First-principles data

| Compound | Space group | System | Functional | Remark | Result | measured |
|---|---|---|---|---|---|---|
| beta-PbO | - | [010] axis strained uniaxially by +2% | HSE06 hybrid DFT | - | computed Eg^dir 3.281 eV; median photon energy of the optical transitions 6.192 eV | unstrained PbO (P4/nmm): smallest direct gap 2.84 eV (300 K, optical absorption) |
| CSi2 | P3m1, trigonal | - | GGA-PBEsol | - | heat of formation 0.18 eV per atom | - |
| C10H8ClP3 | P-1, triclinic | - | r2SCAN+D3(BJ) | - | me* 2.57 m0 | - |
| ZnPb4S4Se | R3m, rhombohedral | - | r2SCAN meta-GGA | - | heat of formation -0.53 eV per atom | - |
| Cu2USi2 | I4/mmm, tetragonal | - | HSE06 hybrid DFT | - | computed bandgap 0.00 eV | band gap 0 eV (a metal, no gap) |
| Ba4Ta2O9 | P63/m | -2.4% uniaxial strain along [1-100] | r2SCAN meta-GGA | - | volume per atom 17.6 Å^3/atom | unstrained Ba4Ta2O9 (P63/m): volume 17.83 Å³/atom (diffraction) |
| ZnNbI4 | C2/m, monoclinic | - | vdW-DF-cx | - | volume per atom 31.0 Å^3/atom | - |
| ThCs2Cl6 | Fm-3m, cubic | - | DD-RSH-CAM | - | computed bandgap 8.65 eV | - |
| Ag7Ge | Fm-3m, cubic | (001) in-plane biaxial strain of -0.5% | PET-OMAD-S (machine-learned potential) | - | elastic strain energy 0.248 meV/atom; avg. in-plane stress (+ = tension) -0.471 GPa | - |
| AgCd2InSe4 | I-42m | - | MS0 | - | heat of formation -0.52 eV per atom | - |
| BiAg3O4 | P-43m, cubic | - | GGA-PBEsol | - | volume per atom 16.7 Å^3/atom | - |
| PbCO3 | Pmmn, orthorhombic | using the BaCO3 cell parameters | r2SCAN meta-GGA | - | computed bandgap 3.78 eV | unstrained PbCO3 (Pnma): band gap 4.4 eV |
| SiC2N4 | Pn-3m | +2% biaxial strain in the (001) plane | mBJ | doubtful | me* 0.96 m0 | - |
| ZnSiO3 | R32, rhombohedral | (0001) in-plane biaxial strain of -0.5% | GGA-PBEsol | - | min. optical phonon freq. at Γ (imag. as negative) 91.06 1/cm; relative permittivity εr (electronic contribution, averaged over directions) 3.883; static refractive index n(0) averaged over directions 1.970; birefringence Δn (ne − no) -0.046 | unstrained ZnSiO3 (amorphous): refractive index 1.65 (at 589 nm) |
| In2NiIr2CrTi2 | P-4m2, tetragonal | - | DFT-LDA | - | bulk modulus K 209 GPa | - |
| ordered GaSb0.25P0.75 | P63mc, hexagonal | - | r2SCAN meta-GGA | - | bulk modulus K 77 GPa | - |
| Cu7Ag | P-6m2 | +0.75% biaxial strain in the (10-10) plane | EAM (force field) | - | elastic strain energy 0.791 meV/atom; avg. in-plane stress (+ = tension) 1.327 GPa | - |
| W2Zr3 | I4/mmm, tetragonal | [001] axis strained uniaxially by -0.8% | GGA-PBEsol | - | volume per atom 19.0 Å^3/atom | - |
| Bi2SiN2O2 | P-3m1, trigonal | using the Bi2CN2O2 cell parameters | GW (G₀W₀@r2SCAN) | - | computed Eg^dir 1.610 eV; median photon energy of the optical transitions 5.565 eV | - |
| CS2 | P42/mnm, tetragonal | at 1.5 GPa | HSE06 hybrid DFT | - | computed Eg^dir 3.411 eV | - |
| hexagonal NiCsF3 | P63/mmc, hexagonal | in the ferromagnetic phase | r2SCAN meta-GGA | - | largest local magnetic moment (spin contribution) 1.732 Bohr magnetons | NiCsF3 (P63/mmc): ordered moment 2.26 μB (for Ni, neutron diffraction) |
| TlV5 | Cmmm, orthorhombic | - | HSE06 hybrid DFT | - | electronic density of states near the Fermi level (within about 0.2 eV) 0.475 states/eV per atom; G_Hill 84.85 GPa; Young's modulus (Voigt–Reuss–Hill average) 219.6 GPa; Poisson's ratio νH in the Hill approximation 0.294; vL (polycrystal) 5.750 km/s; speed of sound (shear waves, polycrystal) 3.107 km/s | - |
| PbPd2 | P63/mmc, hexagonal | - | EAM (force field) | - | volume per atom 19.5 Å^3/atom | - |
| Pb2ZrO4 | I4/mmm | - | LAK | doubtful | harmonic average of the effective mass of holes over crystal directions 0.573 m0 | - |
| AgNi2Co3Sb6 | R-3, rhombohedral | - | r2SCAN+rVV10 | - | heat of formation -0.06 eV per atom | - |
| RhAuO2 | P63/mmc, hexagonal | - | LAK | - | computed bandgap 0.86 eV | - |
| BaCF | C2/m | +3% shear strain between [100] and [010] | HSE06 hybrid DFT | - | computed bandgap 4.60 eV | - |
| rock-salt GaP | Fm-3m, cubic | - | GAM | - | second-order elastic constant C44 27.31 GPa; Poisson's ratio νH in the Hill approximation 0.309; vL (polycrystal) 4.831 km/s; speed of sound (shear waves, polycrystal) 2.541 km/s; Debye characteristic temperature from elastic data 328.5 K | GaP (F-43m): Poisson's ratio 0.31 (single crystal), longitudinal speed of sound 6.3 km/s, transverse speed of sound 3.75 km/s; GaP (zincblende, F-43m): Debye temperature 460 K (300 K) |
| ordered Zr0.5Ti0.5O2 | P-421m, tetragonal | [001] axis strained uniaxially by +2% | r2SCAN+rVV10 | - | volume per atom 11.6 Å^3/atom | - |
| YSb2O4Cl | P4/mmm, tetragonal | - | BLYP+U | - | me* 0.31 m0 | - |
| C4H6N2Se4 | P-1, triclinic | at 1 GPa | rVV10 | - | me* 0.84 m0 | - |
| Cr8TiTaHf2 | P-4m2, tetragonal | - | GGA-PBEsol | - | volume per atom 13.8 Å^3/atom | - |